Crystal, Space group, System, Method, Result, expt.
Br5In4Na, "Immm, No. 71", "gap: HSE06, wavelength: 589, thickness: 500", r2SCAN+rVV10 with independent particles and HSE06's gap, spread in the absorption edge across light polarizations 0.46 eV; abs. coeff. (589 nm) 5.10 per μm; maximum theoretical power conversion efficiency (PCE) of a solar absorber layer 500 nm thick 13.8 %; independent-particle electronic dielectric constant 6.65, -
AlBa2H7, "C2/c, No. 15", "gap: G0W0, wavelength: 589, thickness: 500", r2SCAN with independent particles and G0W0's gap, spread in the absorption edge across light polarizations 0.05 eV; abs. coeff. (589 nm) 0.00 per μm; maximum theoretical power conversion efficiency (PCE) of a solar absorber layer 500 nm thick 0.0 %; independent-particle electronic dielectric constant 3.52; Abbe no. 28.6, -
AsBaISr, "R3m, No. 160", "gap: G0W0, wavelength: 450, thickness: 500", r2SCAN with independent particles and G0W0's gap, spread in the absorption edge across light polarizations 0.11 eV; abs. coeff. (450 nm) 3.97 per μm; maximum theoretical power conversion efficiency (PCE) of a solar absorber layer 500 nm thick 9.4 %; independent-particle electronic dielectric constant 5.07, -
S4Sc2Zn thiospinel, -, "gap: G0W0, wavelength: 589, thickness: 500", r2SCAN+rVV10 with independent particles and G0W0's gap, spread in the absorption edge across light polarizations 0.00 eV; abs. coeff. (589 nm) 0.46 per μm; maximum theoretical power conversion efficiency (PCE) of a solar absorber layer 500 nm thick 9.3 %; independent-particle electronic dielectric constant 6.08, -
NaScP2Se6, P-31c, "gap: G0W0, wavelength: 365, thickness: 500", r2SCAN with independent particles and G0W0's gap, spread in the absorption edge across light polarizations 0.03 eV; abs. coeff. (365 nm) 0.00 per μm; independent-particle electronic dielectric constant 5.72; Abbe no. 12.9, -
Cu3PSeS3, Pmn21, "gap: HSE06, wavelength: 589, thickness: 500", r2SCAN+rVV10 with independent particles and HSE06's gap, spread in the absorption edge across light polarizations 0.13 eV; abs. coeff. (589 nm) 1.10 per μm; maximum theoretical power conversion efficiency (PCE) of a solar absorber layer 500 nm thick 19.1 %; independent-particle electronic dielectric constant 8.46, -
MgS2O7, P21, "gap: G0W0, wavelength: 589, thickness: 500", r2SCAN with independent particles and G0W0's gap, spread in the absorption edge across light polarizations 0.18 eV; abs. coeff. (589 nm) 0.00 per μm; independent-particle electronic dielectric constant 2.20; Abbe no. 115.6, -
Ca2Si, Fm-3m, "gap: HSE06, wavelength: 589, thickness: 500", r2SCAN with independent particles and HSE06's gap, spread in the absorption edge across light polarizations 0.00 eV; abs. coeff. (589 nm) 19.89 per μm; maximum theoretical power conversion efficiency (PCE) of a solar absorber layer 500 nm thick 30.1 %; independent-particle electronic dielectric constant 9.92, -
cristobalite-type BO4P, -, "gap: HSE06, wavelength: 589, thickness: 500", r2SCAN with independent particles and HSE06's gap, spread in the absorption edge across light polarizations 0.03 eV; abs. coeff. (589 nm) 0.00 per μm; independent-particle electronic dielectric constant 2.48; Abbe no. 103.4, "electronic permittivity 2.7 (tetragonal I-4, single crystal, in the basal plane, 300 K, FTIR reflectivity)"
Al2Te3, "Cc, No. 9", "gap: HSE06, wavelength: 589, thickness: 500", r2SCAN+rVV10 with independent particles and HSE06's gap, spread in the absorption edge across light polarizations 0.25 eV; abs. coeff. (589 nm) 0.00 per μm; maximum theoretical power conversion efficiency (PCE) of a solar absorber layer 500 nm thick 14.3 %; independent-particle electronic dielectric constant 7.33, -
infinite-layer FeO2Sr, -, "gap: own, wavelength: 589, thickness: 500", r2SCAN+U with independent particles and r2SCAN+U's gap, spread in the absorption edge across light polarizations 1.26 eV; abs. coeff. (589 nm) 4.54 per μm; maximum theoretical power conversion efficiency (PCE) of a solar absorber layer 500 nm thick 13.7 %; independent-particle electronic dielectric constant 4.93, -
FGdO, "I4/m, No. 87", "gap: HSE06, wavelength: 589, thickness: 500", r2SCAN with independent particles and HSE06's gap, spread in the absorption edge across light polarizations 0.03 eV; abs. coeff. (589 nm) 0.00 per μm; independent-particle electronic dielectric constant 2.60; Abbe no. 47.5, -